Computed values

## K3SbO3 (R3m)
r²SCAN+rVV10 results
V/N: 20.0 Å3/atom
expt.: K3SbO3 (P213): volume = 20.81 Å³/atom (293 K, diffraction)

## In3Te4Cl (Cm)
r²SCAN+rVV10 results
V/N: 35.6 Å3/atom

## Li2Pt3Cd7 (P-3m1)
r2SCAN results
V/N: 17.6 Å3/atom

## TaWO5(OH) (Cm)
r²SCAN+rVV10 results
V/N: 12.3 Å3/atom

## CoBe2 (Cmcm), no spin
r2SCAN results
V/N: 8.3 Å3/atom

## Au4O(SO4) (P-4)
r2SCAN results
V/N: 20.0 Å3/atom

## NaMgH3 (Pm-3m)
r2SCAN results
V/N: 11.2 Å3/atom
expt.: NaMgH3 (Pnma): volume = 11.39 Å³/atom (diffraction)

## RbPd3Bi4 (P-3m1)
r2SCAN results
V/N: 27.9 Å3/atom